Simulation summary

Formula, Symmetry, System, Method, Energy of formation [eV/atom], expt.
Cu1 Li1 N4 P2, No. 82, -, r2SCAN, -0.6, -
Mn2 O4 Si1, No. 82, -, r2SCAN, -2.4, Mn2 O4 Si1 (Pnma): formation enthalpy -1730.5 kJ/mol (298 K)
Pb3Te2Se, Imm2, -, r²SCAN+rVV10, -0.5, -
HgNi2O4, I41/a, -, r²SCAN+U, -0.8, -
CsBiO2, C2/c, -, r²SCANh, -1.4, -
O6 Re1 V2, No. 136, -, r2SCAN, -2.3, -
Cl3 I1 Th1, No. 24, -, r²SCAN+rVV10, -2.2, -
H2 O7 Pm4 Sr2, No. 12, -, r2SCAN, -2.9, -
Co6 Li11 O18, No. 1, -, r²SCAN+U, -1.5, -
Fe1 O4 Sb1, No. 8, -, r2SCAN, -1.6, -
Cr1 Fe1 Ni2, No. 139, -, r2SCAN, 0.0, -
TlCuHgSe2, I-4m2, -, r²SCAN+rVV10, -0.2, -
rock-salt YSb, Fm-3m, -, r²SCAN+rVV10, -1.4, "formation enthalpy -249.3 kJ/mol (powder, high-temperature direct synthesis calorimetry)"
Ir1 Ni3 Y2, No. 166, -, r2SCAN, -0.5, -
palladinite (PdO), -, -, PBE, -0.5, "formation enthalpy -121 kJ/mol (298 K, approximate, typical of more recent work)"
Ge1 Mo1 Si1, No. 123, nonmagnetic calculation, r2SCAN, -0.3, -
Cd2 I1 K1 O6, No. 146, -, r2SCAN, -1.1, -
Fe1 Na4 O4, No. 2, -, r2SCAN, -1.6, -
K3 Li1 O12 Sb4, No. 146, -, r2SCAN, -1.8, -
Na1 Pd2 Zn3, No. 191, -, r2SCAN, -0.4, -
Mo1 O5 Se1, No. 9, -, r²SCAN+U, -1.4, -
Heusler LiAg₂Sn, No. 225, -, PBE, -0.2, -
Co2 Ni2 O5, No. 12, -, r²SCAN+U, -1.2, -
NaUN2, P63/mmc, -, r2SCAN, -1.3, -